Calculated properties

La2Ru3Fe [R-3m] by r²SCAN -> net magnetization 0.67 μB/atom
Cd3HgS3Te [Pc] by Stillinger-Weber (force field) -> G_Hill 30.57 GPa, modulus of elasticity (Hill average) 77.81 GPa, maximum phonon frequency at Γ (simulation cell) 367.6 cm^-1, energy of mixing ΔE_mix (reference states: Hg4S3Te and Cd4S3Te, both in space group Pmn21) 0.145 meV atom⁻¹, isotropic Poisson ratio (VRH) 0.273, polycrystalline longitudinal elastic wave velocity v_l 4.082 km/s
Tl2GaAl2N5 [I-4m2] by r²SCAN (remark: doubtful: the gap is so narrow that the bands may be inverted) -> effective mass of electrons 0.05 m₀
indium(II) sulfide [R-3m] by r2SCAN+rVV10 (remark: without LO-TO splitting) -> highest phonon wavenumber at q = 0 (without LO–TO splitting) 297 cm^-1 [experiment: InS (Pnnm): highest zone-centre phonon 317.6 cm⁻¹ (single crystal, 300 K, Raman scattering)]
CaZn2PCl3 [Pm] by GGA-PBEsol -> effective mass of electrons 0.26 m₀
Sc4P3Se [Pm-3m] by HSE (remark: doubtful: it includes the strain energy of another functional's geometry) -> formation energy -1.76 eV atom⁻¹
In3AlAs2Sb2 [Pmm2], +1% uniaxial strain along [010] by evGW@r2SCAN -> theoretical energy band gap 0.51 eV
HfTeHBr [R3m] by rev-vdW-DF2 -> effective mass of electrons 0.50 m₀